Simulation summary

We ran PBEsol+DMFT on Co2Fe in C2/c (+2.4% uniaxial strain along [010], other dimensions held) and found that its largest lasting moment of a d shell in the paramagnet is 1.493 μB, its largest instantaneous moment of a d shell is 2.272 μB and its mass enhancement of the quasiparticles is 2.408. We ran r²SCAN on rock-salt ScS in Fm-3m (+3.6% uniaxial strain along [110], other dimensions held) and found that its density of states within about 0.2 eV of the Fermi level is 0.538 states/eV per atom, its mean Fermi velocity is 7.057 10⁵ m/s, its energy relative to the unstrained cell is 12.55 meV/atom and its uniaxial stress, positive in tension is 5.985 GPa. When ZrZn3 in P63/mmc is calculated with HSE06 (remark: doubtful: it includes the strain energy of another functional's geometry), the formation energy is -0.29 eV per atom. When α-AuO2F6 (pressure: 3 GPa) is calculated with HSE06+D3(BJ), the volume is 12.1 Å³ per atom. Experimentally, AuO2F6 (P-1) at ambient pressure has a volume of 13.06 Å³/atom (diffraction). When monoclinic AgCdI3 in C2/m, No. 12 is calculated with rVV10, the formation energy is -0.71 eV per atom. We ran HSE06 on orthorhombic La3In2 in Immm, No. 71 and found that its density of states within about 0.4 eV of the Fermi level is 0.720 states/eV per atom. When monoclinic BaAg2SiSTe3 in Cm, No. 8 is calculated with r2SCAN+rVV10, the theoretical smallest direct gap is 0.822 eV. We ran HISS+SOC on orthorhombic Ba2HfTiRh2P4 in C222, No. 21 and found that its volume is 21.1 Å³ per atom.